DFT results

formula  symmetry  system  functional  remark  result  measured
monoclinic O3Sr2Zn  C2/c  -  DFT (r2SCAN)  -  energy of formation -2.53 eV per atom  -
Co2GaPb  Fm-3m  -  DFT (r2SCAN)  -  largest atomic moment 0.98 μB; magnetisation 0.34 T; size of the spin polarisation at Fermi level 17 %; lead of parallel spins over the best other order 41 meV per magnetic atom  -
(111)-oriented monoclinic CdGe3Te4 surface  Pm  -  RPBE  relaxed again to a volume 10% larger than its try's  adsorption energy of H by RPBE 0.80 eV  -
(112)-oriented tetragonal Co2Sn2Th surface  P4/nmm  -  RPBE  -  adsorption energy of H by RPBE -0.45 eV; adsorption energy of OH by RPBE -1.10 eV; adsorption energy of H less that of OH by RPBE 0.65 eV  -
TiSnSb  Fddd  (011) surface  the study of adsorption in HSE06+D4 (starting from r²SCAN's structures)  -  adsorption energy of H by HSE06+D4 -0.10 eV  -
(20-1)-oriented monoclinic Cu10Hg3S20Sn5Zn2 surface  C2  -  DFT (r2SCAN)  may be polar  surface energy 0.52 J/m²  -
Ba2CuGe2O7  P-421m  -  DFT (r2SCAN)  -  shear modulus 35 GPa; Young's modulus 91 GPa  -
NpPd8  I4/mmm  (110) surface  DFT (r2SCAN)  -  surface energy 1.55 J/m²  -
(201)-oriented B20 CoSi surface  P2_13  without spin polarization  DFT-LDA  -  surface energy 2.51 J/m²  -
RuSe2  Pa-3  -  DFT (r2SCAN)  -  energy of formation -0.52 eV per atom  formation enthalpy -162.1 kJ/mol, or -0.5599 eV/atom (298.15 K, static decomposition pressures)
tetragonal Au2Y3  P4/mbm  -  DFT (r2SCAN)  -  volume 25.3 Å³ per atom  volume 25.38 Å³/atom (293 K, diffraction)
orthorhombic Mg2N3Ta  Cmc2_1  start: r²SCAN  GW (G0W0 from r²SCAN)  -  computed band gap 4.69 eV  -
SrCa2O3  Immm  -  DFT (r2SCAN)  -  volume 14.9 Å³ per atom  -
monoclinic CsDy(C2O4)(SO4)·H2O  P2_1/c  -  G0W0 from r²SCAN  4f levels left out  computed excess of the least direct gap over the band gap by G0W0, before the exciton 0.00 eV  -
Ba2GeSb4S10  P42/mbc  -  r²SCAN+rVV10  -  volume 25.9 Å³ per atom  volume 25.66 Å³/atom (293 K, diffraction)
monoclinic Hf5N6Nb  C2/m  -  DFT (r2SCAN)  -  net moment 0.00 μB per atom  -
(100)-oriented orthorhombic Cl2GeS surface  Pnna  -  DFT (r2SCAN)  -  surface energy 0.02 J/m²  -
monoclinic Bi4GeS7  C2/m  -  vdW-DF-cx  -  computed band gap 0.60 eV  -
zincblende BeTe  -  Bi on the Te site (Bi_Te)  the study of a defect (r²SCAN, against HSE06's band edges, with one trapped carrier's self-interaction removed)  -  defect's formation energy in mid-gap, under the growth that favours it 1.22 eV  -
orthorhombic Ag5In7Na  Imm2  -  DFT (r2SCAN)  -  computed band gap 0.00 eV  -
cubic GeMg6O8  Fm-3m  -  r²SCAN+rVV10  -  net moment 0.00 μB per atom  -
orthorhombic Si3Ti2  Pmmn  -  DFT (r2SCAN)  -  mean energy of a set of vacancies 1.25 eV  -
(0001)-oriented rhombohedral HfMgO3 surface  R-3  against: TiO2  HSE06, as a correction to r²SCAN+rVV10  about 1.5 eV more on a face of like energy  ionisation energy by HSE06 6.71 eV; electron affinity by HSE06 -0.03 eV  -
Bi3NbO7  C2221  Pb on Bi's site  r²SCAN, against HSE06's band edges  -  defect's donor level, below the conduction-band bottom 1.98 eV; defect's deepest level, from the nearer band edge 1.07 eV; dopant acceptor level above the valence-band top 1.07 eV  -